Task: estimate the PBEsol result for CaCu2GaAl [I-4m2] (remark: without LO-TO splitting).
Answer: highest phonon wavenumber at q = 0 (without LO–TO splitting) 274 cm-1

Q: What does PET-OMAD-S (machine-learned potential) give for YIrAl [P-62m]?
A: The lowest zone-center optical phonon frequency (negative if imaginary) is 72.45 cm-1.

Task: estimate the r2SCAN result for LiTaN2 [I-42d].
Answer: direction-averaged hole mass mh (harmonic mean) 1.598 m_e

Task: estimate the PET-OMAD-S (machine-learned potential) result for Zr4C3O [Cmmm] (remark: without LO-TO splitting).
Answer: highest phonon wavenumber at q = 0 (without LO–TO splitting) 635 cm-1

Task: estimate the PBEsol result for Ca3ZnO [Pm-3m].
Answer: calculated band gap 0.00 eV

Task: estimate the r2SCAN result for HfVN2 [I4_1/amd] (remark: not the ground state).
Answer: theoretical density 10.02 g/cm^3, ⟨dNN⟩ 2.183 angstrom, lattice parameter a 4.414 angstrom, unit-cell parameter c 8.759 angstrom and average V-site bond length (6 nearest neighbors) 2.196 angstrom

Task: estimate the PBEsol result for Co6Zn3SiGe2 [Cmmm] (remark: doubtful: it relaxed to a cell whose proportions differ from the given one's by over 8%).
Answer: bulk modulus K 200 GPa

Task: estimate the HSEsol result for Nb4VC2N3 [P-6m2].
Answer: cell volume per atom 10.3 Å^3/atom

Task: estimate the BEEF-vdW result for La2AgAu [Amm2].
Answer: cell volume per atom 29.1 Å^3/atom

Task: estimate the HISS+SOC result for Mg2Hg4Se3S3 [P1].
Answer: calculated band gap 1.71 eV

Q: What does HSE06 give for Mn3PdAs [P-4m2]?
A: The cell volume per atom is 21.4 Å^3/atom.

Q: What does revTPSS give for Ru3Al5 [Cmm2]?
A: The DOS within ~0.2 eV of EF is 0.296 states/eV per atom.

Task: estimate the LDA result for Au5Cd [P-62m] (remark: without LO-TO splitting).
Answer: highest phonon wavenumber at q = 0 (without LO–TO splitting) 182 cm-1

Q: What does PET-MAD-S 1.6 (machine-learned potential) give for Ta6W4CuRh [I4/mmm]?
A: The ΔEf is -0.12 eV/atom.

Task: estimate the r²SCAN+D3(BJ) result for Zr3PtSe8 [P-3m1].
Answer: cell volume per atom 24.4 Å^3/atom

Q: What does PBEsol+DMFT give for Ru2Si3 [P-3m1]?
A: The maximum dynamically screened moment of a d shell in the paramagnetic state is 0.057 Bohr magnetons, the largest instantaneous d-shell magnetic moment is 1.396 Bohr magnetons and the quasiparticle mass enhancement is 1.085.

Task: estimate the r2SCAN result for HfZr3O8 [C222].
Answer: lowest zone-center optical phonon frequency (negative if imaginary) 116.4 cm-1, average lattice thermal conductivity at 300 K 11.48 W m-1 K-1 and average lattice thermal conductivity of the isotopically pure crystal at 300 K 11.55 W m-1 K-1

Task: estimate the r2SCAN result for PbAg2Se2 [P-3m1] (remark: doubtful).
Answer: average ε∞ 13.55 and static refractive index n(0) averaged over directions 3.681

Experimentally, WB2 (P63/mmc) has a band gap of 0 eV (metallic, no gap).
Q: What does optB88-vdW give for WB2 [Cmmm]?
A: The calculated band gap is 0.00 eV.

Task: estimate the r2SCAN result for W2Cr3Fe [Amm2].
Answer: lowest zone-center optical phonon frequency (negative if imaginary) 135.1 cm-1

Q: What does PBEsol give for half-Heusler ScAuSn [F-43m] (at 6 GPa) (remark: without LO-TO splitting)?
A: The highest phonon wavenumber at q = 0 (without LO–TO splitting) is 230 cm-1.

Q: What does HISS give for Ca2Cu3 [P-3m1]?
A: The calculated band gap is 0.00 eV.

Task: estimate the LDA result for Sc4Sb3As [Pm-3m].
Answer: bulk modulus K 81 GPa

Task: estimate the PBEsol+DMFT result for Cs2KMoBr6 [Fm-3m] (constrained to the Cs2KMoCl6 lattice).
Answer: calculated band gap 1.80 eV